α-LuAlB4: theory against experiment

Volume. Calculations give 9.76 Å³/atom with r²SCAN. Measurements give 9.88 Å³/atom (299 K, diffraction).